First-principles data

fluorite-type CoSi2 (space group Fm-3m), at 1.5 GPa; DFT-PBE; volume 12.8 Å³ per atom; vs expt.: CoSi2 (Fm-3m) at ambient pressure: volume 12.87 Å³/atom (diffraction)